Calculated properties

r2SCAN + spin-orbit coupling predicts that CuInSeS in I2<sub>1</sub>2<sub>1</sub>2<sub>1</sub> has a r2SCAN+SOC band gap of 0.19 eV. Experiment gives CuInSeS (alloy, I-42d) a band gap of 1.2 eV.
r2SCAN + spin-orbit coupling predicts that C3H7BaN3O3S3 in P21/c has a r2SCAN+SOC band gap of 2.89 eV.
r2SCAN + spin-orbit coupling predicts that C12H14Br2N2Zn in C2/c has a r2SCAN+SOC band gap of 4.18 eV.
r2SCAN + spin-orbit coupling predicts that Cs2SiOSe2 in C2/m has a r2SCAN+SOC band gap of 3.36 eV.
r2SCAN + spin-orbit coupling gives Rb6BrF5 in C2/m a r2SCAN+SOC band gap of 5.46 eV.
r2SCAN + spin-orbit coupling gives Sr<sub>2</sub>SiSe<sub>2</sub>S<sub>2</sub> in P2<sub>1</sub>/m a r2SCAN+SOC band gap of 3.01 eV.
r2SCAN + spin-orbit coupling gives TiMnRhGe in F-43m a r2SCAN+SOC band gap of 0.40 eV.
r2SCAN + spin-orbit coupling predicts that KPaTeO<sub>6</sub> in P-31c has a r2SCAN+SOC band gap of 3.17 eV.